r²SCAN gives TiV5 [Cmmm] a density of states within about 0.2 eV of the Fermi energy of 1.611 states/eV per atom.

r²SCAN predicts that the (100) surface of SrYGa4 [I-4m2] (4.2 Å film) has a density of states within about 0.2 eV of the Fermi energy of 0.679 states/eV per atom.

r²SCAN gives a film, in (100) orientation, of InPtRhHf (thickness ~8 Å, Pb replacing the outermost In atoms) a density of states within about 0.2 eV of the Fermi energy of 0.678 states/eV per atom.

r²SCAN predicts that the (11-20) surface of MnFe3Co3 [R3m] (4.9 Å film) has a density of states within about 0.2 eV of the Fermi energy of 0.704 states/eV per atom, a spin polarization around the Fermi energy of -58.19 % and a maximum local spin moment of 4.172 μB.

GGA-PBEsol gives the (100) surface of monoclinic Nb<sub>2</sub>Ti<sub>4</sub>CN<sub>5</sub> [C2/m] (9.1 Å thick) a density of states within about 0.2 eV of the Fermi energy of 0.472 states/eV per atom.

HSE predicts that the (010) surface of TiCoAl4 [Amm2] (5.9 Å film) has a density of states within about 0.2 eV of the Fermi energy of 0.465 states/eV per atom.

HSE gives the (10-10) surface of hexagonal In<sub>3</sub>Pt<sub>2</sub>La<sub>3</sub> [P-62m] (6.7 Å thick) (remark: doubtful) a density of states within about 0.2 eV of the Fermi energy of 0.560 states/eV per atom.

HSE gives Nb8Mn [I4/mmm] a density of states within about 0.2 eV of the Fermi energy of 0.964 states/eV per atom.

HSEsol predicts that the (11-20) surface of hexagonal AlCuTi [P-6m2] (6.3 Å thick) has a density of states within about 0.2 eV of the Fermi energy of 0.528 states/eV per atom.

DFT-LDA gives orthorhombic FeB [Cmcm] a density of states within about 0.2 eV of the Fermi energy of 0.827 states/eV per atom, a ⟨v<sub>F</sub>⟩ of 2.413 10⁵ m/s, a spin polarization around the Fermi energy of -58.48 % and a maximum local spin moment of 1.094 μB. As measured, FeB (Pnma) has an ordered moment of 1.1 μB (for Fe, 4 K, magnetisation).

r²SCAN predicts that the (11-20) surface of rhombohedral NbTa<sub>2</sub>VC<sub>4</sub> [R3m] (4.6 Å thick) has a density of states within about 0.2 eV of the Fermi energy of 0.476 states/eV per atom.

r²SCAN+SOC gives the (0001) surface of rhombohedral Pt<sub>6</sub>Y<sub>2</sub>P [R-3m] (17.0 Å thick) a density of states within about 0.2 eV of the Fermi energy of 0.311 states/eV per atom.

HSE gives the (001) surface of YCu4P2 [P42/mnm] (3.7 Å film) a density of states within about 0.2 eV of the Fermi energy of 0.407 states/eV per atom.

BEEF-vdW gives the (001) surface of orthorhombic Ga<sub>4</sub>NiCa [Pmma] (13.6 Å thick) a density of states within about 0.2 eV of the Fermi energy of 0.333 states/eV per atom.

DFT-LDA predicts that the (10-10) surface of rhombohedral Al<sub>4</sub>CoRh<sub>2</sub>Ir [R-3m] (6.0 Å thick) has a density of states within about 0.2 eV of the Fermi energy of 0.587 states/eV per atom, a spin polarization around the Fermi energy of -13.44 % and a maximum local spin moment of 0.620 μB.

GGA-PBEsol gives the (010) surface of monoclinic V<sub>2</sub>Se<sub>3</sub> [Cm] (10.3 Å thick) a density of states within about 0.2 eV of the Fermi energy of 0.520 states/eV per atom, a spin polarization around the Fermi energy of 34.36 % and a maximum local spin moment of 1.218 μB.